Calculated properties

compound  space group  system  method  remark  result  lab value
Se4 Sn1 Zr1  P2/m  -  rVV10  -  DOS within ~0.2 eV of EF 0.296 states/eV per atom; GH 14.32 GPa; Young's modulus (Voigt–Reuss–Hill average) 37.77 GPa; Poisson's ratio (Voigt–Reuss–Hill average) 0.319  -
Cd2 S3 Se1 Sn2  R3m  -  PET-OMAD-S (machine-learned potential)  -  GH 23.60 GPa; Young's modulus (Voigt–Reuss–Hill average) 63.12 GPa; C11 93.34 GPa; C12 45.50 GPa; C13 53.82 GPa; C33 89.03 GPa  -
rhombohedral alite (Ca3SiO5)  -  +0.5% axial strain in the [0001] direction  r²SCAN  -  strain energy 0.154 meV atom⁻¹; axial stress under uniaxial loading (tensile positive) 0.729 GPa  -
MoRuSi  I4mm  -  r²SCAN+D3(BJ)-ATM  -  ab-plane ρ × λ 8.543 10⁻¹⁶ Ω m²; c-axis resistivity–mean free path product 18.13 10⁻¹⁶ Ω m²  -
Cd1 Ga2 Se2 Te2  C2  cell parameters taken from MgGa2Se2Te2  r²SCAN  -  calculated direct band gap 1.565 eV  -
Ca2 La1 Nb1 O6  R3  (0001) plane strained biaxially by -1%  r²SCANh  -  calculated direct band gap 5.167 eV  -
C1 In2 Ru2 Y1  P4/mmm  -  r²SCAN  -  c-axis resistivity–mean free path product 11.13 10⁻¹⁶ Ω m²  -
Bi1 Ca4 Cl1 Te2  I4/mmm  -  PET-OMAD-S (machine-learned potential)  -  GH 22.06 GPa; Young's modulus (Voigt–Reuss–Hill average) 54.37 GPa; C11 85.47 GPa; C12 10.66 GPa; C13 12.20 GPa; C33 65.41 GPa  -
Cs2K2GaI5  C2  -  AM05  doubtful: it includes the strain energy of another functional's geometry  E_mix (ref. K4GaI5 and Cs4GaI5, both I4) 10.79 meV atom⁻¹  -
Cu1 In2 Pd5  I4/mmm  -  r²SCAN  -  room-temperature resistivity 9 μΩ cm  -
Hg1 Se2 Te3 Zn4  R3m  uniaxially strained by +2.4% along [11-20], zero transverse strain  HSE06  -  calculated bandgap energy 0.6 eV  -
Cr3 V1  Immm  -  HSE12s  -  DOS within ~0.2 eV of EF 0.426 states/eV per atom; Fermi-surface average of vF 6.354 10⁵ m/s  -
Ce1 Co1 Ge2 Si1  I4mm  -  SevenNet-l3i5 (machine-learned potential)  -  atomic volume 18 Å³/atom  -
Ag1 In3 P2 Se2  P-4m2  -  LDA  without LO-TO splitting  maximum zone-center phonon frequency (no LO-TO splitting) 326 cm^-1  -
cubic CaZrO3  -  -  HISS  -  atomic volume 14 Å³/atom  volume = 12.99 Å³/atom (diffraction)
Cl4 Cs3 Rb1  Cmmm  -  PET-OMat-S (machine-learned potential)  without LO-TO splitting  maximum zone-center phonon frequency (no LO-TO splitting) 135 cm^-1  -
Ge2O3  P21/c  -  MACE-MPA-0 (machine-learned potential)  -  GH 52.01 GPa; Young's modulus (Voigt–Reuss–Hill average) 132.4 GPa; Poisson's ratio (Voigt–Reuss–Hill average) 0.273; longitudinal sound velocity vl (polycrystalline) 5.491 km/s; isotropic aggregate VS 3.067 km/s; θD from elastic constants 448.9 K  -
Ga1 N2 Sc1  R-3m  +2% axial strain in the [0001] direction  r²SCAN+rVV10  -  atomic volume 11 Å³/atom  -
Ir2 Sc3 Sn3  P-62m  -  r²SCAN  -  formation energy per atom -0.8 eV atom⁻¹  -
Hf1 Sc2 Te4  Cmmm  (001) plane strained biaxially by -1%  PBEsol  -  wavenumber of the lowest-lying optical phonon at the Brillouin zone centre (negative if imaginary) 35.41 cm^-1  -
Fe6 Ge1 Tl1  P4/mmm  -  MACE-MPA-0 (machine-learned potential)  -  atomic volume 13 Å³/atom  -
Ca1 Sr2 Te3  P-3m1  -  PET-OMAD-S (machine-learned potential)  -  GH 22.29 GPa; Young's modulus (Voigt–Reuss–Hill average) 55.54 GPa; C11 64.76 GPa; C12 19.29 GPa; C13 25.72 GPa; C33 56.58 GPa  -
RbAg3Te2  P-3m1  -0.8% biaxial strain in the (0001) plane  LDA  doubtful: it relaxed to a cell whose proportions differ from the given one's by over 8%  atomic volume 31 Å³/atom  unstrained RbAg3Te2 (C2/m): volume = 28.47 Å³/atom (diffraction)
Al1 B2 N3  Imm2  -  r²SCAN  -  maximum first-shell bond length around nitrogen 1.639 angstrom  -